Li4OBr2 [#139], uniaxially strained by +1.5% along [110]; DFT (r2SCAN); calculated direct gap E_g,dir: 5.570 eV
LaPtSbO6 [#149]; hybrid DFT (HSE06); calculated direct gap E_g,dir: 4.268 eV
BaMg2AsSb [#156]; hybrid DFT (HSE06); calculated direct gap E_g,dir: 1.573 eV
2H-MoTe2 [P63/mmc], -1% biaxial strain in the (0001) plane; vdW-DF-cx; calculated direct gap E_g,dir: 1.063 eV; vs experiment: unstrained MoTe2 (P63/mmc): smallest direct gap = 1.06 eV (spectroscopic ellipsometry)
BeTe [R-3m]; r²SCAN+D3(BJ); calculated direct gap E_g,dir: 3.135 eV; vs experiment: BeTe (F-43m): smallest direct gap = 4.1 eV (298 K)
SrGeTeO6 [#149]; DD-r²SCANH; calculated direct gap E_g,dir: 7.037 eV
LiYTe2 [#141]; DFT (r2SCAN); calculated direct gap E_g,dir: 1.305 eV
BeCdZn2Se4 [#160]; r²SCAN+D3(BJ)-ATM+SOC; calculated direct gap E_g,dir: 1.511 eV
SnCl4 [P-43m]; DFT (PBEsol); calculated direct gap E_g,dir: 3.340 eV
YHBr2 [#194], (0001) in-plane biaxial strain of +1.2%; r²SCAN+D3(BJ); calculated direct gap E_g,dir: 4.044 eV
TiO2-II [Pbcn]; TASK; calculated direct gap E_g,dir: 3.500 eV; vs experiment: TiO2 (anatase, I41/amd): smallest direct gap = 3.98 eV (experiment quoted from earlier work)
In2Ga4P3As3 [#156]; hybrid DFT (HSE06); calculated direct gap E_g,dir: 0.935 eV; hole effective mass (harmonic mean over directions): 0.216 m₀
HfZr2SSe5 [#156]; HSE06+D3(BJ); calculated direct gap E_g,dir: 1.825 eV; hole effective mass (harmonic mean over directions): 0.281 m₀
BaSr4N2Se2 [#12]; DFT (r2SCAN); calculated direct gap E_g,dir: 1.288 eV
Tl2HgSiSe4 [#121], 1 GPa; hybrid DFT (HSE06); calculated direct gap E_g,dir: 1.364 eV
CsRb2ReO4 [#82], (001) in-plane biaxial strain of +1.6%; hybrid DFT (HSE06); calculated direct gap E_g,dir: 3.384 eV; strain energy: 1.573 meV/atom; mean biaxial stress (tension positive): 0.690 GPa
Ag2POF5 [#44]; r²SCANh; calculated direct gap E_g,dir: 3.397 eV
Pb2TiS3Se3 [#156]; HSE06+D3(BJ); calculated direct gap E_g,dir: 0.922 eV
ReAlSi [P4/nmm]; GW (G0W0@r²SCAN); calculated direct gap E_g,dir: 1.130 eV
MgHgZnTe3 [#8]; DFT (PBEsol); calculated direct gap E_g,dir: 0.785 eV
In5P3AsSb [#8], (001) in-plane biaxial strain of +2.25%; SCAN+rVV10 (remark: doubtful: the gap is so narrow that the bands may be crossed or inverted); calculated direct gap E_g,dir: 0.041 eV
AsOF [#2], 2 GPa; HSE06+D3; calculated direct gap E_g,dir: 5.098 eV
Zn3S2Te [#156], -1.5% biaxial (0001) strain at constant perpendicular cell length; hybrid DFT (HSE06); calculated direct gap E_g,dir: 1.264 eV
ordered BeS0.5Se0.5 [#115], uniaxially strained by +1.6% along [110]; hybrid DFT (HSE06); calculated direct gap E_g,dir: 3.592 eV
AlBNP [#26]; PBEsol+D3(BJ); calculated direct gap E_g,dir: 1.018 eV
rhombohedral Al4C3 [R-3m], +5.4% shear strain between [0001] and [11-20]; r²SCAN+D3(BJ)-ATM; calculated direct gap E_g,dir: 2.333 eV
Pt2Ge2TeS [#4], 5 GPa; hybrid DFT (HSE06); calculated direct gap E_g,dir: 1.199 eV
TeAsCl [#186], uniaxially strained by +2.4% along [1-100]; DD-RSH-CAM; calculated direct gap E_g,dir: 1.713 eV
BeZn3S2Se2 [#35], +1% biaxial (001) strain at constant perpendicular cell length; DD-PBE0; calculated direct gap E_g,dir: 3.297 eV
Sr2In2O2Te3 [#12]; DFT (r2SCAN); calculated direct gap E_g,dir: 1.135 eV
InAlB2N4 [Pm]; M05; calculated direct gap E_g,dir: 4.405 eV
GeAs4STe6 [#164]; hybrid DFT (HSE06); calculated direct gap E_g,dir: 0.589 eV